WNbO4(010) slab (space group Cmmm, orthorhombic), film thickness 10.6 Å | PET-MAD-S 1.6 (machine-learned potential) | surface energy: 1.55 J m⁻²
perovskite YTiO3 (space group Pnma, orthorhombic) | DFT-HSE06 | magnetic moment per atom: 0.20 μB per atom; vs experimental value: saturation moment per atom 0.168 μB (orthorhombic GdFeO3-type perovskite, single crystal, 5 K, SQUID magnetometry)
alpha-quartz silica(0001) slab, film thickness 5.5 Å | DFT (LDA) | EA: 4.97 eV; vs experimental value: SiO2 (phase not stated): electron affinity 0.9 eV
HgP4 (space group P21/c, monoclinic), Se_P (next to 2 P), substitution level 1/24 | DFT-PBEsol (remark: doubtful: it relaxed to a cell whose proportions differ from the given one's by over 8%) | computed largest energy gap near the Fermi level: 0.383 eV | computed E_LUMO − E_HOMO: 0.000 eV
tantalum pentoxide(010) slab (space group Pmmn, orthorhombic), film thickness 13.0 Å | DFT-PBEsol | surface energy: 0.74 J m⁻²
Ga3NSb2 (space group I-4m2) | MACE-MPA-0 (machine-learned potential) (remark: doubtful: it relaxed to a cell whose proportions differ from the given one's by over 8%) | average volume per atom: 22.2 Å3/atom
Na2MgCl4(100) slab (space group Pbam, orthorhombic), film thickness 10.3 Å | HSE06@PBE | ionization energy: 7.80 eV
Zn3Pb (space group Pm-3m, cubic) | MACE-MPA-0 (machine-learned potential) | average volume per atom: 20.3 Å3/atom
Ga4Al3Sb7 (space group Cm, monoclinic), As_Sb (site 1 of 7), substitution level 1/21 | DFT-PBEsol | computed largest energy gap near the Fermi level: 0.562 eV | computed E_LUMO − E_HOMO: 0.562 eV
NiCuO4(110) slab (space group Imma, orthorhombic), film thickness 7.9 Å | DFT-PBEsol | average nearest-neighbor distance: 1.823 Å | film thickness measured between the outermost atomic centers: 6.596 Å | minimum interatomic distance: 1.769 Å
Al8N5P3 (space group P3m1, trigonal), Pb_Al (site 5 of 8), dopant: Pb, 12.5% | DFT-PBE | average distance from the dopant site to its 4 nearest neighbors: 2.609 Å | volume change per atom: 12.74 %
Lu (space group P63/mmc), (0001) surface, 8.0 Å film | DFT (LDA) (remark: doubtful: it includes the strain energy of another functional's geometry) | surface energy: 1.32 J m⁻²
Mg3Zn2HgO6(100) slab (space group C2, monoclinic), film thickness 4.9 Å | DFT-PBEsol | computed energy gap: 1.44 eV
SnZnSeTe (space group R3m, rhombohedral), Bi_Sn, substitution level 1/7 | DFT-r2SCAN | density of states within about 0.4 eV of the Fermi energy: 0.220 states/eV per atom
BiSb3Se4Te2, nanosheet | HSEsol | EA: 4.84 eV
Sc2InN3(100) slab (space group C2/m, monoclinic), film thickness 13.6 Å | MACE-MPA-0 (machine-learned potential) | surface energy: 1.02 J m⁻²